| Formula | Symmetry | Case | experiment | Theory | Remark | Result |
|---|---|---|---|---|---|---|
| Ca2Pd3Si | R-3m | neutral Ca-on-Pd antisite, 24-atom cell, from the pure elements | - | r2SCAN meta-GGA | - | defect formation enthalpy ΔHf 2.65 eV |
| RaMg2S3 | Immm | (010) surface, 5.2 Å film | - | r2SCAN+D4 | - | electron affinity 2.01 eV |
| tetragonal BaAu3Si | No. 129 | - | a = 6.488, c = 5.305 Å (single crystal, single-crystal X-ray diffraction) | r2SCAN meta-GGA | doubtful: the k-mesh, or the interpolation on it, may be too coarse | cell parameter a 6.595 Å; lattice parameter c 5.239 Å |
| tetragonal YRhAu2 | No. 123 | neutral yttrium-site vacancy, 32 atoms/cell | - | HSEsol | - | N(E) within ~0.4 eV of EF 0.227 states/eV per atom |